Computed values

DFT-HSE06 predicts that HfPdGe (P6$_{3}$mc) has a calculated bandgap energy of 0.0 eV.
DFT-PBEsol gives Si2SO3 (C2) a calculated bandgap energy of 4.6 eV.
DD-RSH-CAM gives AgZnAsSe$_{4}$ (I$\bar{4}$) a calculated bandgap energy of 1.9 eV.
DD-r2SCANH predicts that Ga$_{5}$AlP$_{2}$As$_{4}$ (R3) (uniaxial strain ε = +2.4% along [1$\bar{1}$00]) has a calculated bandgap energy of 1.5 eV.
DFT-PBEsol predicts that Ca$_{4}$BiTe$_{2}$Cl (I4/mmm) has a calculated bandgap energy of 0.9 eV.
DD-RSH-CAM gives K$_{2}$AlH$_{5}$ (P4/mmm) a calculated bandgap energy of 4.9 eV.
DD-r2SCANH gives CdZn$_{3}$S$_{3}$Te (P3m1) (uniaxially strained by +1.5% along [1$\bar{1}$00], zero transverse strain) a calculated bandgap energy of 1.5 eV.
DFT-r2SCAN gives Ti$_{6}$Mo$_{2}$CuNi$_{3}$ (I4mm) a calculated bandgap energy of 0.0 eV.
DFT-r2SCAN gives TaRuC (P-62m) (on the lattice of ZrRuC) a calculated bandgap energy of 0.0 eV.
LDA+SOC gives fluorite-type SrCl$_{2}$ (Fm$\bar{3}$m) a calculated bandgap energy of 4.9 eV. When it is measured, the band gap is 7.5 eV.
DFT (LDA) predicts that TaNbMo$_{6}$ (P4/mmm) (biaxially strained by +2% in the (100) plane) has a calculated bandgap energy of 0.0 eV.
LDA+SOC predicts that OsGe (P2$_{1}$3) has a calculated bandgap energy of 0.0 eV.
DSH predicts that LaY$_{3}$O$_{6}$ (R3) has a calculated bandgap energy of 7.0 eV.
DFT-HSE06 predicts that Al3PSb2 (P3m1) has a calculated bandgap energy of 0.9 eV.
DFT-HSE06 gives Nb$_{2}$V$_{2}$CN$_{3}$ (Pm) a calculated bandgap energy of 0.0 eV.
DFT-HSE06 predicts that BaCaPd4Zn4 (Cmmm) has a calculated bandgap energy of 0.0 eV.
DFT-HSE06 gives RuO2 (P42/mnm) (+3.6% shear strain between [110] and [001]) a calculated bandgap energy of 0.0 eV. In experiments on unstrained RuO2 (rutile, P42/mnm), the band gap is 0 eV (metallic, no gap).
WC predicts that SrY$_{2}$Se$_{4}$ (Fd$\bar{3}$m) has a calculated bandgap energy of 2.1 eV.
M06-SX gives La$_{2}$SSe$_{2}$ (Immm) a calculated bandgap energy of 2.6 eV.
GW (G₀W₀@r2SCAN) gives LiCa$_{2}$PSe (P4/mmm) (biaxially strained by -4.5% in the (001) plane) a calculated bandgap energy of 2.6 eV.
HSEsol+SOC predicts that InSnSb (P3m1) (+0.75% uniaxial strain along [0001]) has a calculated bandgap energy of 0.0 eV.
DFT-HSE06 gives CsAuTeSe2 (C2/c) a calculated bandgap energy of 1.8 eV.
WC gives 2H-GaSb a calculated bandgap energy of 0.0 eV. When GaSb (P63mc) is measured, the band gap is 0.84 eV (nanostructure, monochromated valence EELS onset).
r2SCAN+D3(BJ) predicts that Ti$_{3}$S$_{5}$O (P31m) has a calculated bandgap energy of 0.7 eV.